First-principles data

crystal & space group & case & expt. & method & fractional contribution of the wave-like channel to κ$_{ph}$ at T = 300 K from the BTE using a machine-learning potential (MLP) [%] & 4-phonon scattering normalised by total scattering for heat-transporting modes at 300 K (phonon Boltzmann equation, MLFF) [%] & phonon mean free path at 50% cumulative lattice thermal conductivity at 300 K (BTE, machine-learning potential) [nm] & phonon thermal conductivity along a at 300 K from the BTE with MLIP force constants [W/m-K] & bb component of the lattice thermal conductivity tensor at 300 K (BTE with MLIP force constants) [W/m-K] & κ$_{L}$ along c at 300 K (MLIP-BTE) [W/m-K] \\
\hline
CuCdGeSiAs$_{3}$Te & No. 1 & temperature: 300 & - & Boltzmann equation in PET-MAD, on a structure that the potential relaxed and DFT didn't & 1.28 & 9.4 & 136.2 & 5.37 & 5.51 & 5.36 \\
cassiterite (stannic oxide) & - & temperature: 300, grain: 20 & thermal conductivity 55 W/(m K) (rutile, in the basal plane), thermal conductivity 98 W/(m K) (along c, 300 K) & Boltzmann equation in PET-MAD, on a structure that the potential relaxed and DFT didn't & 0.38 & 4.4 & 67.4 & 37.55 & 37.55 & 59.52 \\
CsNaMo2O4 & R-3m & temperature: 300 & - & Boltzmann equation in PET-OMat, on a structure that the potential relaxed and DFT didn't & 3.70 & 10.1 & 9.2 & 8.23 & 8.23 & 0.63 \\
NiAs2O6 & P-31m & temperature: 300 & - & Boltzmann equation in PET-OMat, on a structure that the potential relaxed and DFT didn't & 1.79 & 4.7 & 37.0 & 18.95 & 18.95 & 11.03 \\
YSiAsO6 & P312 & temperature: 300 & - & Boltzmann equation in PET-MAD, on a structure that the potential relaxed and DFT didn't & 1.81 & 2.7 & 40.3 & 17.05 & 17.05 & 14.05 \\
thortveitite-type scandium disilicate & - & temperature: 300 & thermal conductivity 9.3 W/(m K) (polycrystal, 295 K, steady-state thermoreflectance) & Boltzmann equation in PET-MAD, on a structure that the potential relaxed and DFT didn't & 4.29 & 11.2 & 36.4 & 9.78 & 8.84 & 10.67 \\
SnGeO$_{4}$ & No. 65 & temperature: 300 & - & Boltzmann equation in PET-MAD, on a structure that the potential relaxed and DFT didn't & 0.82 & 3.9 & 63.8 & 24.80 & 33.46 & 38.08 \\
AlSiCN & No. 156 & temperature: 300, grain: 20 & - & Boltzmann equation in PET-MAD, on a structure that the potential relaxed and DFT didn't & 0.63 & 1.7 & 193.1 & 255.14 & 255.14 & 189.96 \\
Li$_{2}$ScMgSnSb & No. 160 & temperature: 300, grain: 50 & - & Boltzmann equation in PET-MAD, on a structure that the potential relaxed and DFT didn't & 0.68 & 16.2 & 173.6 & 11.48 & 11.48 & 10.50 \\
TcAlGe & No. 129 & temperature: 300 & - & Boltzmann equation in PET-MAD, on a structure that the potential relaxed and DFT didn't & 1.43 & 7.1 & 21.8 & 17.37 & 17.37 & 11.49 \\
molybdenum trifluoride & No. 63 & temperature: 300 & - & Boltzmann equation in PET-OMat, on a structure that the potential relaxed and DFT didn't & 11.05 & 12.6 & 27.1 & 3.26 & 2.73 & 4.60 \\
calcium tin oxide & No. 148 & temperature: 300 & CaSnO3 (Pnma): thermal conductivity 0.0302 W/(cm K) (317.9 K, specimen density 5.08 g/cm3, 0.57% water absorption, second run), thermal conductivity 0.03 W/(cm K) (337.4 K, specimen density 5.08 g/cm3, 0.57% water absorption, second run) & Boltzmann equation in PET-MAD, on a structure that the potential relaxed and DFT didn't & 2.82 & 3.2 & 64.4 & 12.78 & 12.78 & 9.38 \\
LiTiRhSi & No. 216 & temperature: 300 & - & Boltzmann equation in PET-MAD, on a structure that the potential relaxed and DFT didn't & 2.00 & 4.0 & 37.3 & 11.06 & 11.06 & 11.06 \\
GaGe$_{2}$Si$_{4}$As & No. 160 & temperature: 300 & - & Boltzmann equation in PET-MAD, on a structure that the potential relaxed and DFT didn't & 0.22 & 9.4 & 294.7 & 59.90 & 59.90 & 32.05 \\
Cd$_{2}$GeS$_{4}$ & No. 62 & temperature: 300 & - & Boltzmann equation in PET-MAD, on a structure that the potential relaxed and DFT didn't & 19.60 & 10.5 & 22.0 & 0.79 & 1.09 & 1.51 \\
ZnBe$_{4}$S$_{5}$ & No. 82 & temperature: 300 & - & Boltzmann equation in PET-MAD, on a structure that the potential relaxed and DFT didn't & 0.61 & 4.1 & 248.2 & 30.72 & 30.72 & 28.29 \\
cadmium orthovanadate & No. 14 & temperature: 300 & - & Boltzmann equation in PET-MAD, on a structure that the potential relaxed and DFT didn't & 60.88 & 20.7 & 2.0 & 0.81 & 0.76 & 1.00 \\
Pt$_{2}$GeO$_{6}$ & No. 58 & temperature: 300 & - & Boltzmann equation in PET-MAD, on a structure that the potential relaxed and DFT didn't & 1.18 & 8.5 & 57.3 & 22.45 & 27.10 & 28.84 \\
Lu$_{3}$Al$_{3}$V$_{2}$O$_{12}$ & No. 230 & temperature: 300 & - & Boltzmann equation in PET-OMat, on a structure that the potential relaxed and DFT didn't & 26.07 & 4.0 & 98.4 & 3.97 & 3.97 & 3.97 \\
HgCdZnS$_{3}$ & No. 44 & temperature: 300 & - & Boltzmann equation in PET-MAD, on a structure that the potential relaxed and DFT didn't & 8.74 & 26.9 & 7.5 & 1.78 & 1.79 & 0.61 \\
La$_{3}$BiMgSi$_{3}$O$_{13}$ & No. 4 & temperature: 300 & - & Boltzmann equation in PET-MAD, on a structure that the potential relaxed and DFT didn't & 49.74 & 9.7 & 8.2 & 1.04 & 1.18 & 1.12 \\
PtP2 & Pa-3 & temperature: 300 & thermal conductivity 0.26 W/(cm K) (polycrystal, 300 K, hot-pressed), thermal conductivity 0.26 W/(cm K) (polycrystal, 300 K, hot-pressed sample) & Boltzmann equation in PET-MAD, on a structure that the potential relaxed and DFT didn't & 0.34 & 6.7 & 180.5 & 47.45 & 47.45 & 47.45 \\
Al$_{4}$SnSb$_{2}$Se & No. 121 & temperature: 300 & - & Boltzmann equation in PET-MAD, on a structure that the potential relaxed and DFT didn't & 0.33 & 12.3 & 254.1 & 22.09 & 22.09 & 20.09 \\
Os$_{2}$ZrSn & No. 225 & temperature: 300 & - & Boltzmann equation in PET-OMAD, on a structure that the potential relaxed and DFT didn't & 0.83 & 7.4 & 33.6 & 22.41 & 22.41 & 22.41 \\
molybdenum disilicide & No. 180 & temperature: 300 & MoSi2 (I4/mmm): thermal conductivity 55.4 W/(m K) (ceramic, 298 K, typical value), thermal conductivity 48.5 W/(m K) (293 K) & Boltzmann equation in PET-MAD, on a structure that the potential relaxed and DFT didn't & 3.27 & 4.7 & 36.7 & 17.29 & 17.29 & 14.12 \\
Cs$_{5}$SiBiAs$_{2}$ & No. 11 & temperature: 300 & - & Boltzmann equation in PET-MAD, on a structure that the potential relaxed and DFT didn't & 43.13 & 22.2 & 3.2 & 0.16 & 0.30 & 0.19 \\
BaCu2Ge2O7 & Pnma & temperature: 300 & - & Boltzmann equation in PET-OMat, on a structure that the potential relaxed and DFT didn't & 16.96 & 9.7 & 24.1 & 1.77 & 2.50 & 2.96 \\
HfSnO$_{4}$ & No. 65 & temperature: 300, grain: 20 & - & Boltzmann equation in PET-MAD, on a structure that the potential relaxed and DFT didn't & 0.68 & 3.7 & 68.9 & 24.69 & 26.63 & 44.71 \\
MgHgZn$_{2}$S$_{4}$ & No. 121 & temperature: 300 & - & Boltzmann equation in PET-MAD, on a structure that the potential relaxed and DFT didn't & 3.51 & 23.0 & 61.3 & 3.78 & 3.78 & 2.56 \\
Ba$_{3}$Sr$_{2}$Co$_{2}$N$_{4}$ & No. 14 & temperature: 300 & - & Boltzmann equation in PET-OMat, on a structure that the potential relaxed and DFT didn't & 25.80 & 10.7 & 20.2 & 1.06 & 1.04 & 1.12 \\
Sr$_{2}$Pt$_{3}$O$_{8}$ & No. 12 & temperature: 300 & - & Boltzmann equation in PET-MAD, on a structure that the potential relaxed and DFT didn't & 1.51 & 4.4 & 65.7 & 6.76 & 11.68 & 12.03 \\
Mg$_{2}$BeTeSe$_{2}$ & No. 156 & temperature: 300 & - & Boltzmann equation in PET-MAD, on a structure that the potential relaxed and DFT didn't & 0.35 & 13.6 & 78.8 & 22.24 & 22.24 & 14.85 \\